Calculated properties

[HSE] BiCmO3 (C2/m): calculated electronic band gap = 2.94 eV
[r²SCAN] hexagonal Ag6AuSn (P-6m2, no. 187), Mössbauer signal from 119Sn nuclei: chemical isomer shift of tin relative to SnO2 or CaSnO3 = 2.03 mm/s, quadrupole splitting ΔEQ of Sn = -0.02 mm/s
[r2SCAN+rVV10] La6PSe5 (C2/m): C11 = 126 GPa, C12 = 41.1 GPa, C13 = 59.8 GPa, C22 = 125 GPa, C23 = 59.9 GPa, C33 = 105 GPa
[r2SCAN+rVV10] RbYSeS (P63mc): average Bader volume of Rb = 27.7 Å^3, average Bader volume of Y = 15.0 Å^3, average Bader volume of Se = 37.2 Å^3, average Bader volume of S = 34.0 Å^3
[r²SCAN] monoclinic TlRhF5 (C2/c, no. 15): magnetic moment = 0.00 μB per atom
[r2SCAN+U] monoclinic MnFeP4O12 (C2/c, no. 15): C11 = 76.9 GPa, C12 = 38.8 GPa, C13 = 42.8 GPa, C22 = 129 GPa, C23 = 60.8 GPa, C33 = 88.1 GPa
[r²SCAN] orthorhombic ZrNbGe (Pnma, no. 62): plasma frequency = 3.01 eV, rms band velocity at the Fermi level = 3.52 ×10⁵ m/s, product of resistivity and mean free path = 20.6 ×10⁻¹⁶ Ω m², minimum plasma frequency = 2.48 eV, Drude plasma energy (maximum over directions) = 3.80 eV, ρλ product along the best axis = 13.1 ×10⁻¹⁶ Ω m²
[r²SCAN] orthorhombic Cu4AuGa2 (Immm, no. 71): ε2 at 3 eV excluding the intraband (Drude) term = 8.4, ε2 at 5 eV excluding the intraband (Drude) term = 6.4
[r2SCAN+U+rVV10] monoclinic MnCrI4 (C2/m, no. 12): Mn local moment = 4.58 μB, Cr local moment = -3.73 μB
[r²SCAN] orthorhombic Sr2NiPt (Amm2, no. 38): 3d orbital population per Ni atom (occupied states) = 9.1, centroid of the occupied Ni 3d PDOS (EF = 0) = -1.26 eV, 5d orbital population per Pt atom (occupied states) = 9.4, centroid of the occupied Pt 5d PDOS (EF = 0) = -3.17 eV
[r²SCAN] tetragonal TaW7 (P4/mmm, no. 123): C11 = 492 GPa, C12 = 228 GPa, C13 = 195 GPa, C33 = 526 GPa, C44 = 135 GPa, C66 = 166 GPa
[r²SCAN] tetragonal TbRh2Si2 (I4/mmm, no. 139): volume = 16.3 Å^3/atom; vs observed: volume = 16.16 Å³/atom (diffraction)